Sc4CdCu2Zn (R-3m), +1.5% biaxial strain in the (0001) plane
functional: r2SCAN
average DOS within approximately ±0.2 eV of the Fermi level: 0.723 states/eV per atom
E_strain: 4.674 meV per atom
average in-plane normal stress (+ tensile, − compressive): 2.602 GPa

NbAl2B4 (Immm, #71)
functional: r2SCAN
power reflection coefficient at 589 nm: 48.35 %
n(589 nm): 3.050
k (589 nm): 2.687
n(193 nm): 2.361
k (193 nm): 2.587

CoYF5 (C2/c, #15)
functional: r2SCAN
calculated band gap: 1.7 eV

Al6NiIr3Co2 (Pm, #6)
functional: PBEsol
average DOS within approximately ±0.4 eV of the Fermi level: 0.391 states/eV per atom
spin polarisation of the electronic states near the Fermi level: 2.02 %
maximum local spin moment: 0.198 μB

C4H4N6S2 (C2/c, #15)
functional: r2SCAN+D3(BJ)
remark: doubtful: two programs disagree under rVV10
average electron effective mass: 6.59 m0

Ga6AsP5 (C222), -1.6% uniaxial strain along [010]
functional: r2SCAN
E_strain: 1.728 meV per atom
applied uniaxial stress (σ > 0 for tension): -1.622 GPa

MoZrCN (R3m, #160)
functional: WC
average DOS within approximately ±0.2 eV of the Fermi level: 0.384 states/eV per atom
average electron speed at the Fermi level: 4.890 10⁵ m/s

YNa2KCl6 (R3, #146), biaxially strained by +1.5% in the (0001) plane
functional: r2SCAN
E_strain: 0.997 meV per atom
average in-plane normal stress (+ tensile, − compressive): 0.501 GPa

Ga2Al2CoFe2 (Fmmm, #69), biaxially strained by -3% in the (001) plane
functional: r2SCAN
average DOS within approximately ±0.2 eV of the Fermi level: 0.368 states/eV per atom
E_strain: 30.55 meV per atom
average in-plane normal stress (+ tensile, − compressive): -13.41 GPa

GaCu2Pt2 (R-3m, #166)
functional: PBEsol
V/N: 14 A^3/atom

GaSr2Se4 (P21/c, #14)
functional: r2SCAN
lowest q = 0 optical phonon frequency ν_opt (minus sign if imaginary): 21.79 cm^-1

Hg5SSeTe3 (R3m, #160), biaxially strained by +1.6% in the (0001) plane
functional: r2SCAN
calculated band gap: 0.0 eV

Sn3Ag4Ba2P (P-4m2, #115)
functional: PBEsol
calculated band gap: 0.0 eV

Au2TlKI4 (I222, #23), biaxially strained by -2.4% in the (010) plane
functional: r2SCAN
hole effective mass m_h* harmonically averaged over directions: 3.015 m0
E_strain: 2.404 meV per atom
average in-plane normal stress (+ tensile, − compressive): -0.405 GPa

V2Sr3O8 (R-3m, #166)
functional: PBEsol
remark: doubtful
hole effective mass m_h* harmonically averaged over directions: 2.016 m0

Ni8MoV (P4/m, #83), -1.6% uniaxial strain parallel to [100]
functional: r2SCAN
c-axis length: 3.512 Å
density ρ: 9.293 g/cc
nearest-neighbor distance averaged over all atoms: 2.469 Å
shortest Ni–neighbor distance in the first coordination shell: 2.456 Å
first-shell Ni bond distance (max.): 2.544 Å
average transverse strain: 0.628 %

Au2Nb (P6/mmm, #191), -4.5% biaxial strain in (11-20), no Poisson relaxation
functional: PBEsol
average DOS within approximately ±0.2 eV of the Fermi level: 0.290 states/eV per atom
E_strain: 124.2 meV per atom
average in-plane normal stress (+ tensile, − compressive): -29.99 GPa

ZnRu2Mn (Fm-3m, #225)
functional: r2SCAN
remark: not the ground state; doubtful
total magnetic moment per atom: 0.5 μB per atom

δ′-Ti2N
functional: MS-PBEl
V/N: 13 A^3/atom
experimental value: volume = 12.58 Å³/atom (diffraction)

Ga6Hg2CdHf3 (C2/m, #12), pressurized to 3 GPa
functional: r2SCAN
V/N: 18 A^3/atom

Rh2Pt7 (Fmmm)
functional: PBEsol+SOC
average DOS within approximately ±0.2 eV of the Fermi level: 1.750 states/eV per atom

GaInZn2MgO6 (Pm, #6), biaxially strained by +0.5% in the (001) plane
functional: r2SCAN
average electron effective mass: 0.24 m0

Pd2NpSi2 (I4/mmm, #139)
functional: r2SCAN+SOC
remark: not the ground state
average DOS within approximately ±0.2 eV of the Fermi level: 0.875 states/eV per atom
maximum local spin moment: 3.537 μB
largest single-atom μ_orb (magnitude): 1.588 μB

Mn2CoNi9 (P4/mmm)
functional: r2SCAN
formation energy: -0.1 eV per atom